First-principles data

Sn<sub>3</sub>SiGe<sub>2</sub> (space group Imm2), +1% equibiaxial strain in (001) by r2SCAN (remark: doubtful) → density of states within about 0.2 eV of the Fermi level 0.055 states/eV per atom
Al, under 3 GPa pressure by PBE → calculated band gap 0.00 eV; vs experiment: Al (Fm-3m) at ambient pressure: band gap 0 eV (a metal, no gap)
Mg<sub>4</sub>As<sub>2</sub>O<sub>9</sub> (space group P-3), under 2 GPa pressure by r2SCAN (remark: doubtful) → hole mass (harmonic mean over directions) 2.415 m_e
ZrWSiN (space group R3m) by r2SCAN → volume 14.3 Å³/atom
Al<sub>4</sub>SbAs<sub>3</sub> (space group P-43m) by PBEsol → elastic constant C44 46.46 GPa, Poisson's ratio (Hill average) 0.271, Vickers hardness (empirical estimate) 5.444 GPa, longitudinal speed of sound in a polycrystal 5.450 km/s, transverse speed of sound in a polycrystal 3.056 km/s, elastic Debye temperature 348.9 K
WMo<sub>3</sub>O<sub>12</sub> (tungsten molybdenum oxide) (space group Pm), under biaxial strain of +1.5% in the (001) plane, other dimensions fixed by r2SCAN+rVV10 → hole mass (harmonic mean over directions) 1.807 m_e
GeSi<sub>2</sub>O<sub>6</sub> (space group C2), ε_[001] = +2.4%, uniaxial by MACE-MPA-0 (machine-learned potential) → energy relative to the unstrained cell 2.245 meV/atom, uniaxial stress, positive in tension 2.198 GPa
ScBN<sub>2</sub> (space group P-6m2) by SCAN → density of states within about 0.2 eV of the Fermi level 0.430 states/eV per atom, mean Fermi velocity 1.806 10⁵ m/s
AsTaO<sub>4</sub> (space group Pmn2<sub>1</sub>) by PBE0@PBE → calculated band gap 4.07 eV
ScGaN2 (space group P4/mmm) by PBEsol → energy of formation -1.02 eV/atom
L12 Fe3Ga (space group Pm-3m) by PET-OMat-S (machine-learned potential) → lowest optical phonon at the zone centre (negative if imaginary) 181.1 cm⁻¹
GaBNP (space group P-6m2), +1% biaxial strain in the (0001) plane by PET-OMat-S+D3(BJ) (machine-learned potential) → volume 16.1 Å³/atom
WO3 (space group Pm-3m) by PET-MAD-S 1.6 (machine-learned potential) → volume 13.7 Å³/atom; vs experiment: WO3 (P21/c): volume 13.22 Å³/atom (diffraction)
EuAuSn<sub>2</sub> intermetallic (space group Cmcm) by PBE+U → lattice constant a 4.786 Å, lattice constant b 18.53 Å, lattice constant c 9.853 Å
V3PdZn8 (space group P4/mmm) by MACE-MPA-0 (machine-learned potential) (remark: not the ground state; without LO-TO splitting) → top optical phonon 245 cm-1
KLiTa<sub>2</sub>O<sub>6</sub> (potassium lithium tantalum oxide) (space group R3) by HSE06@PBE → calculated band gap 4.68 eV
orthorhombic NiGe, -1% equibiaxial strain in (010) by PBE (remark: doubtful) → energy relative to the unstrained cell 1.433 meV/atom
rutile NiF<sub>2</sub> (space group P4<sub>2</sub>/mnm), uniaxial [110] strain of +1.6%, laterally clamped by PBEsol → mean distance to the nearest neighbour 1.996 Å, shortest distance from Ni to its first shell of neighbours 1.987 Å, longest distance from Ni to its first shell of neighbours 2.016 Å
Cu2WS2Se2, sheet, -0.8% biaxial strain in its plane by PW91 → calculated smallest direct gap 1.781 eV
CSi<sub>9</sub> (space group I-4) by PET-OMat-S (machine-learned potential) → shear modulus (Hill average) 68.28 GPa, Young's modulus (Hill average) 166.7 GPa, elastic constant C11 177.0 GPa, elastic constant C12 52.58 GPa, elastic constant C13 66.02 GPa, elastic constant C33 171.2 GPa
CoPt (space group Pm-3m) by MACE-MPA-0 (machine-learned potential) → energy relative to the CuPt type structure 115.6 meV/atom
ScMn<sub>2</sub>AlC (scandium manganese aluminum carbide) (space group P4/mmm), collinear AFM, moments changing sign from one (100) plane to the next by PBEsol → net moment 0.00 μB/atom
cubic RuSrO<sub>3</sub> (space group Pm-3m) by PBEsol → density of states within about 0.2 eV of the Fermi level 0.612 states/eV per atom, spin polarisation near the Fermi level 10.61 %, largest spin moment on one atom 0.924 μB; vs experiment: RuSrO3 (perovskite, Pnma): ordered moment 1.4 μB (for Ru, neutron diffraction)
Co2Cu3Al2 (space group R3m), +0.5% biaxial strain in the (0001) plane by PBEsol → density of states within about 0.2 eV of the Fermi level 0.757 states/eV per atom, spin polarisation near the Fermi level -49.36 %, largest spin moment on one atom 1.623 μB, energy relative to the unstrained cell 0.531 meV/atom, mean in-plane stress, positive in tension 1.525 GPa